crystal & symmetry & system & observed & functional & remark & result \\
\hline
Co2V2Se3S3 & Pm, No. 6 & superlattice period 1 + 1 & - & MACE-MPA-0 (machine-learned potential) & - & Debye temperature (elastic) 337.4 K \\
iron cobalt ruthenium germanide FeCoRuGe & R-3m, No. 166 & superlattice period 2 + 2 & - & PET-OMat-S (machine-learned potential) & - & atomic volume 13 Å³/atom \\
MgGeSb2 & I-42d, No. 122 & - & - & PET-MAD-S 1.6 (machine-learned potential) & - & ΔH_f -0.1 eV/atom \\
intermetallic Ru2CoNi2Al3 & R3m, No. 160 & - & - & HSE & doubtful: it includes the strain energy of another functional's geometry & ΔH_f -0.6 eV/atom \\
zinc-blende GeC & F-43m & - & - & AFQMC & - & compression modulus 193 GPa \\
CoPd3 & I4/mmm & - & - & HSE & - & atomic volume 15 Å³/atom \\
Co4NiPt & Pmn21 & 2 + 2 superlattice & - & GGA-PBEsol & - & atomic volume 11 Å³/atom \\
intermetallic LaAg2AlIn & I4mm, No. 107 & superlattice period 3 + 3 & - & LAK & - & calculated electronic band gap 0.0 eV \\
intermetallic TaNi2Pd & Pmmn, No. 59 & - & - & GGA-PBEsol & - & atomic volume 13 Å³/atom \\
A15 Cr3Ge & - & - & a = 4.614 Å (β-W type), density = 7.68 g/cm³ (cubic) & r²SCAN & - & unit-cell edge length a 4.547 angstrom; density 8.078 g/cm³; average distance from each atom to its closest neighbor 2.340 angstrom; average distance from Cr to its 14 nearest neighbors 2.642 angstrom \\
Rh3Mg2In & P4/mmm & - & - & rMS-RPBEl & doubtful: it includes the strain energy of another functional's geometry & ΔH_f -0.5 eV/atom \\
intermetallic PtCu3 & I4/mmm, No. 139 & - & - & r²SCAN & - & atomic volume 13 Å³/atom \\
NiTe (nickel(II) telluride) & - & two-dimensional structure, parallel-stacked bilayer with Te directly above non-interfacial Te & - & r2SCAN+D3(BJ) & - & calculated electronic band gap 0.0 eV \\
titanium germanide TiGe & Pnma, No. 62 & - & - & PBEsol+DMFT & - & calculated electronic band gap 0.0 eV \\
BaSrMg4Cu2In2 & P4mm, No. 99 & superlattice period 1 + 1 & - & GGA-PBEsol & - & density 4.464 g/cm³; average distance from each atom to its closest neighbor 2.851 angstrom; unit-cell edge length a 4.528 angstrom; c 12.32 angstrom; average distance from Ba to its 16 nearest neighbors 3.671 angstrom; average distance from Sr to its 16 nearest neighbors 3.618 angstrom \\
TiNi2SiGe & I4mm, No. 107 & superlattice period 1 + 1 & - & r²SCAN & - & density of states within about 0.4 eV of the Fermi energy 0.687 states/eV per atom \\
BaSr2TeSe2 & Cc, No. 9 & - & - & HSE & - & ΔH_f -2.1 eV/atom \\
magnesium aluminum selenide MgAl2Se4 & P-42m, No. 111 & - & - & r²SCAN & - & atomic volume 25 Å³/atom \\
hafnium zirconium titanium nitride Hf2ZrTiN2 & P2/m, No. 10 & superlattice period 2 + 2 & - & SevenNet-l3i5 (machine-learned potential) & - & atomic volume 15 Å³/atom \\
ordered InSe0.5S0.5 & P4/nmm, No. 129 & superlattice period 2 + 2 & - & HSE & - & calculated electronic band gap 0.0 eV \\
cobalt aluminum germanide CoAlGe & Pnma, No. 62 & - & - & BEEF-vdW & - & atomic volume 15 Å³/atom \\
Hf2Ru2SiGe & P-6m2, No. 187 & superlattice period 1 + 1 & - & MS-B86bl & - & density of states within about 0.4 eV of the Fermi energy 0.634 states/eV per atom \\
delafossite silver aluminate & R-3m, No. 166 & - & - & HSE06+BSE & - & binding energy of the first direct exciton 0.393 eV; first bright exciton energy E_X 3.914 eV; index of refraction n at a wavelength of 589 nm accounting for electron-hole attraction 2.466 \\
Mo (molybdenum) & Im-3m, No. 229 & - & Poisson's ratio = 0.305 (isotropic-solid value), longitudinal speed of sound = 6475 m/s (293 K), transverse speed of sound = 3.348 km/s (sample density 10.09 g/cm3), Debye temperature = 423 K (compiled low-temperature limit) & HSE & - & Poisson's ratio (Voigt–Reuss–Hill average) 0.286; longitudinal wave speed c_L in a polycrystal 6.816 km s⁻¹; isotropic aggregate V_S 3.732 km s⁻¹; Debye temperature (elastic) 497.7 K \\